Simulation summary

- GaNbS4 (R-3m): PBEsol ρ 4.316 g/cc, mean nearest-neighbor separation 2.525 angstrom, cell length a 4.262 angstrom, c-axis length 21.34 angstrom, mean distance between the gallium site and the 6 closest atoms 2.685 angstrom
- Ba2CaTi3O9 (Cmm2): rigid-ion Morse (force field) (remark: doubtful) Voigt–Reuss–Hill shear modulus 88.71 GPa, Young's modulus (Voigt–Reuss–Hill average) 225.9 GPa, Voigt-Reuss-Hill Poisson ratio ν_VRH 0.274, polycrystalline P-wave velocity 7.262 km s⁻¹, transverse sound velocity v_t of the polycrystalline aggregate 4.054 km s⁻¹, Debye temperature (elastic) 581.3 K
- ZrPtSe4 (P2/m), 0.5 GPa: GFN1-xTB (tight binding) (remark: doubtful: it relaxed to a cell whose proportions differ from the given one's by over 8%) calculated VBM–CBM gap 0.00 eV
- α-GeTe, (11-20) biaxial strain, ε = -1.6%: PBEsol frequency of the lowest Γ-point optical mode (negative values denote imaginary frequencies) 62.01 cm-1
- L21 Co2FeAl: WC magnetic moment per atom 1.24 μB per atom; vs experiment: saturation moment per atom = 1.38 μB (at 4.2 or 5 K)
- BiSbS3 (C2), (001) biaxial strain, ε = +2%: r²SCAN+D4 (remark: doubtful: the k-points may have missed a band edge, or a crossing of bands) electron band mass 0.66 mₑ
- Ga4Te2SeS (P3m1), P3m1 ordering, 12% unlike pairs: PET-MAD-S 1.6+D3(BJ) (machine-learned potential) volume per atom 26.5 Å³/atom
- Cr2HfSi2 (Pbcm): PBE formation energy from the elements -0.45 eV/atom
- W2MoS6 (P3m1), (0001) biaxial strain, ε = +3%: r²SCAN+D3(BJ) calculated VBM–CBM gap 0.30 eV
- Al3PAsSb (P3m1), 8 GPa: GW (G₀W₀@PBE) calculated VBM–CBM gap 0.78 eV
- AuCu3Sb4 (P2/m): PBEsol formation energy from the elements -0.02 eV/atom
- ordered Mg0.5Zn0.5 (P-6m2): PBEsol density of states N(E) averaged over approximately E_F ± 0.2 eV 0.319 states/eV per atom, Fermi-surface average of v_F 11.13 10⁵ m/s
- spinel MnNi2O4: PBEsol (remark: not the ground state) volume per atom 9.6 Å³/atom
- NaNbO3 (R3m): LDA volume per atom 12.0 Å³/atom; vs experiment: NaNbO3 (Pbcm): volume = 11.88 Å³/atom (diffraction)
- Sr2TiSnO6 (P4/mbm): PBE+U (remark: doubtful: it includes the strain energy of another functional's geometry) energy per atom referenced to the I4/m atomic arrangement -0.982 meV per atom
- AgCl (F-43m): PBE+D3(BJ) signed birefringence (n_ε − n_ω) 0.000
- In2O3 (Pbcn), -1% biaxial strain in the (100) plane: PBE volume per atom 12.7 Å³/atom; vs experiment: unstrained In2O3 (R-3c): volume = 12.61 Å³/atom (diffraction)
- ZnCdSeTe (Pmm2), uniaxial strain ε = -1% along [010]: HSEsol calculated direct gap E_g,dir 1.478 eV
- PbZrO3 (Amm2), +1.5% biaxial strain in the (100) plane: PBE strain-induced change in total energy 4.241 meV per atom, average in-plane normal stress (+ tensile, − compressive) 2.870 GPa
- CdNbSb2 (P3m1): MACE-MPA-0 (machine-learned potential) c11 35.84 GPa, c12 46.95 GPa, c13 30.62 GPa, c33 85.59 GPa, c44 -31.01 GPa
- CoFe7N2 (P4/mmm): SevenNet-l3i5 (machine-learned potential) formation energy from the elements -0.05 eV/atom
- SnCu (P4/mmm), in the unit cell of AlCu: PBE B_0 299 GPa
- InAl5As6 (Pmm2): HSE06@PBE calculated direct gap E_g,dir 1.938 eV
- face-centered cubic Pd: r2SCAN c44 61.82 GPa; vs experiment: C44 = 71.6 GPa (fcc)